## In2Sc2YN5 (Amm2)
SCAN results
remark: doubtful: it includes the strain energy of another functional's geometry
E_f: -1.2 eV atom⁻¹

## PdRuGe2 (P21)
PBE results
volume per atom: 15 A^3/atom

## Ag2TaNbO6 (C2)
r2SCAN results
remark: doubtful: the cells may differ in a second way, such as a distortion that only some of them made, so their differences needn't come from the stated change
electron band mass: 0.81 m0

## lanthanum oxyselenide (La2O2Se) (P-3m1), +2% [0001] uniaxial strain
HSE06@PBE results
calculated Eg^dir: 3.814 eV

## Sn2TiS6, freestanding sheet
PBE results
ionisation energy: 6.5 eV

## Hf5S8Se2 (P-3m1)
PBE0@PBE results
calculated Eg^dir: 2.934 eV

## BaSrRu2O6 (Amm2), +1% uniaxial strain along [001]
PW91 results
mean density of states in a window of roughly ±0.2 eV centred on EF: 0.656 states/eV per atom

## GaOs3 (Fm-3m)
PET-OMat-S (machine-learned potential) results
volume per atom: 15 A^3/atom

## rutile germanium dioxide
rigid-ion Morse (force field) results
energy relative to the P6222 phase: -33.10 meV/atom

## strontium hafnate (SrHfO3) (Imma), -3% equibiaxial strain in (001)
PET-MAD-S 1.6 (machine-learned potential) results
total energy per atom referenced to zero strain: 24.55 meV/atom
mean in-plane stress σ∥ (positive = tensile): -10.02 GPa

## ordered Mg0.4Zn0.6O (R3m), pressure: 8 GPa
mBJ results
orientationally averaged effective hole mass (harmonic average): 1.404 m0

## beta-lithium nitride (P63/mmc), +2.25% biaxial strain in (10-10), no Poisson relaxation
LDA results
static dielectric constant: 13
experiment: unstrained Li3N (P6/mmm): static permittivity 10.5 (in the basal plane, infrared reflectivity)

## Pd3Co3GeSi2 (P-6)
MACE-MPA-0 (machine-learned potential) results
C44: 91.41 GPa

## berlinite (AlPO4) (P3221), -1.5% uniaxial strain along [11-20]
HSE06@PBE results
calculated Eg^dir: 7.730 eV

## CdSnSeTe (R3m)
PBE+D3(BJ) results
density: 5.571 g/cm^3
nearest-neighbor distance averaged over all atoms: 2.775 Å
cell length a: 4.340 Å
c-axis lattice parameter: 24.00 Å
average distance from the Cd site to its 4 nearest neighbors: 2.772 Å

## FePtPd2Ni4 (Pmm2), +0.5% biaxial strain in the (010) plane
PET-OMat-S (machine-learned potential) results
total energy per atom referenced to zero strain: 0.445 meV/atom
mean in-plane stress σ∥ (positive = tensile): 1.085 GPa

## PdCd3 (Pm-3m)
PBE results
isotropic Poisson ratio (VRH): 0.370
polycrystalline longitudinal elastic wave velocity vl: 3.439 km s⁻¹
polycrystalline shear wave velocity: 1.561 km s⁻¹
θD from elastic constants: 195.9 K

## HgMnTe2 (Cm)
WC results
remark: doubtful: it includes the strain energy of another functional's geometry
E_f: 0.0 eV atom⁻¹

## ordered Ni2Ge0.25Si0.75 (Pm), -2.4% [001] uniaxial strain
r2SCAN results
mean density of states in a window of roughly ±0.4 eV centred on EF: 0.392 states/eV per atom

## Si2CGe (P3m1)
PBEsol results
cell length a: 3.413 Å
c-axis lattice parameter: 5.937 Å
density: 3.904 g/cm^3
nearest-neighbor distance averaged over all atoms: 2.031 Å

## defect stannite zinc indium selenide (I-42m)
PBEsol+D3 results
energy relative to the I-4 phase: 4.64 meV/atom

## Ga3InN3As (P3m1), +2.4% [0001] uniaxial strain
MS2 results
mean density of states in a window of roughly ±0.2 eV centred on EF: 0.110 states/eV per atom

## GaAlNAs (Pmm2)
r2SCAN results
volume per atom: 16 A^3/atom

## bismuth (Bi), freestanding sheet
r2SCAN results
ionisation energy: 4.4 eV

## AgAlSeS (I212121)
LAK results
orientationally averaged effective hole mass (harmonic average): 1.163 m0

## AlZnLuC2 (P-4m2)
PBE results
E_f: 0.0 eV atom⁻¹

## h-BN (P63/mmc)
HSEsol results
calculated Eg^dir: 4.805 eV
experiment: BN (hexagonal (layered), P63/mmc): smallest direct gap 6.42 eV (film, 300 K, photocurrent excitation spectroscopy)

## Heusler SnNi2Mn (Fm-3m)
MACE-MPA-0 (machine-learned potential) results
bulk modulus B0: 146 GPa

## Ga2NP (P-3m1), using the Al2NP cell parameters
r²SCAN+rVV10 results
calculated bandgap energy: 0.0 eV

## Ti2ZrHfN4 (Pmmm)
SevenNet-l3i5 (machine-learned potential) results
bulk modulus B0: 258 GPa

## HgAg2Si (F-43m)
PBE+D3(BJ) results
volume per atom: 18 A^3/atom

## Ba2YGaTe5 (Cmc21), -2.4% uniaxial strain along [001]
LDA results
cell length a: 4.447 Å
b: 20.05 Å
c-axis lattice parameter: 13.41 Å
density: 5.951 g/cm^3
nearest-neighbor distance averaged over all atoms: 2.905 Å
d_min(Ga–first shell): 2.575 Å
experiment: Ba2YGaTe5 (Cmc21): a = 4.441, b = 20.035, c = 14.053 Å (153 K, diffraction, on the paper's own axes)